Simulation summary

Q: What does DFT (LDA) give for TiO₂ [P3₂21] (-0.75% isotropic strain within the (0001) plane)?
A: The atomic volume is 15 Å³/atom.
Experimentally, unstrained TiO2 (P42/mnm) has a volume of 10.40 Å³/atom (diffraction).

Q: What does PET-OMAD-S (machine-learned potential) give for ordered Ga₀.₅Al₁.₅O₃ [R-3]?
A: The atomic volume is 9 Å³/atom.

Q: What does DFT-PBE give for CuCoPtNi [Pmmm]?
A: The atomic volume is 13 Å³/atom.

Task: estimate the GFN1-xTB (tight binding) result for TiS₂ [P-3m1] (+1.2% isotropic strain within the (0001) plane) (remark: doubtful: it relaxed to a cell whose proportions differ from the given one's by over 8%).
Answer: atomic volume 18 Å³/atom
When unstrained TiS2 (P-3m1) is measured, the volume is 18.96 Å³/atom (diffraction).

Task: estimate the PET-OMat-S (machine-learned potential) result for ThSb2 [P4/nmm].
Answer: atomic volume 30 Å³/atom
When ThSb2 (P4/nmm) is measured, the volume is 28.97 Å³/atom (diffraction).

Q: What does PET-OMat-S (machine-learned potential) give for ScBi2TiO6 [R3]?
A: The atomic volume is 13 Å³/atom.

Q: What does MACE-MPA-0 (machine-learned potential) give for MnVC₂ [P-6m2] (-2% uniaxial deformation along [0001])?
A: The atomic volume is 9 Å³/atom.

Task: estimate the PET-OMAD-S (machine-learned potential) result for BaIn2 [P4/nmm] (-3% uniaxial strain along [110]).
Answer: atomic volume 33 Å³/atom

Q: What does DFT-PBE give for Fe₃GaO₆ [R3] (-1% isotropic strain within the (0001) plane)?
A: The atomic volume is 10 Å³/atom.

Task: estimate the PET-MAD-S 1.6 (machine-learned potential) result for ordered TlCl₀.₅Br₀.₅ [P4mm].
Answer: atomic volume 30 Å³/atom

Task: estimate the DFT-PBE result for Sn₅Ge [Cm] (+2.4% isotropic strain within the (010) plane).
Answer: atomic volume 36 Å³/atom

Task: estimate the PET-MAD-S 1.6 (machine-learned potential) result for α-Li₃N.
Answer: atomic volume 11 Å³/atom
In experiments on it, the volume is 11.36 Å³/atom (diffraction).

Task: estimate the PET-OMat-S (machine-learned potential) result for RbYCr₂O₆ [P4/mmm].
Answer: atomic volume 12 Å³/atom

Q: What does DFT-PBEsol give for In2AsSb [R3m] (+1% uniaxial strain along [1-100])?
A: The atomic volume is 32 Å³/atom.

Q: What does PBE+D3(BJ) give for ramsdellite MnO₂ (remark: not the ground state)?
A: The atomic volume is 10 Å³/atom.
As measured, it has a volume of 9.87 Å³/atom (diffraction).

Task: estimate the DFT-r2SCAN result for rock-salt SnTe [Fm-3m].
Answer: atomic volume 32 Å³/atom
Measurements on SnTe (Fm-3m) find a volume of 31.11 Å³/atom (diffraction).

Task: estimate the DFT (LDA) result for IrNi3Ge2Si2 [Pm] (+1% biaxial strain in the (001) plane).
Answer: atomic volume 13 Å³/atom

Q: What does PBE+D3(BJ) give for W₂MoReS₈ [Pmm2] (+1.5% isotropic strain within the (010) plane)?
A: The atomic volume is 18 Å³/atom.

Q: What does DFT (LDA) give for Ag₆InAu [P4/mmm]?
A: The atomic volume is 17 Å³/atom.

Task: estimate the DFT (LDA) result for chalcopyrite MgSiN₂ [I-42d] (-2.4% isotropic strain within the (001) plane).
Answer: atomic volume 10 Å³/atom

Task: estimate the rigid-ion Morse (force field) result for ordered BaZr₀.₅Ti₀.₅O₃ [P4/mmm] (+1% uniaxial deformation along [110]).
Answer: atomic volume 14 Å³/atom

Q: What does DFT (LDA) give for Re₃Ru₅ [Pmm2]?
A: The atomic volume is 14 Å³/atom.

Task: estimate the PET-OMat-S (machine-learned potential) result for Fe4CoPdNi2 [Amm2] (+4.5% biaxial strain in the (001) plane).
Answer: atomic volume 13 Å³/atom

Q: What does r²SCAN+rVV10 give for ordered Ge₀.₅Si₀.₅P [P3m1]?
A: The atomic volume is 23 Å³/atom.

Task: estimate the SevenNet-0 (machine-learned potential) result for Co₃Ir [Pmm2] (+3% isotropic strain within the (001) plane).
Answer: atomic volume 12 Å³/atom

Task: estimate the DFT-r2SCAN result for TaRuCo₂ [P4/mmm].
Answer: atomic volume 13 Å³/atom

Task: estimate the PET-OMat-S (machine-learned potential) result for V₂HfTa₂C₅ [Immm] (-0.8% isotropic strain within the (010) plane).
Answer: atomic volume 11 Å³/atom

Task: estimate the MACE-MPA-0 (machine-learned potential) result for ordered NaBr₀.₇₅Cl₀.₂₅ [Pm-3m] (+2% isotropic strain within the (001) plane).
Answer: atomic volume 27 Å³/atom

Q: What does DFT-PBE give for AlCu [P-1] (-2% uniaxial deformation along [001])?
A: The atomic volume is 14 Å³/atom.
When unstrained AlCu (C2/m) is measured, the volume is 14.03 Å³/atom (diffraction).

Q: What does DFT-PBEsol give for ordered Hf₀.₅Ti₀.₅O₂ [I-4m2]?
A: The atomic volume is 13 Å³/atom.

Task: estimate the DFT-PBE result for Ba₂TiSnO₆ [P4/mmm].
Answer: atomic volume 14 Å³/atom

Q: What does PET-OMat-S (machine-learned potential) give for ordered Mg₀.₇₅Hg₀.₂₅Se₀.₂₅Te₀.₇₅ [R3m]?
A: The atomic volume is 33 Å³/atom.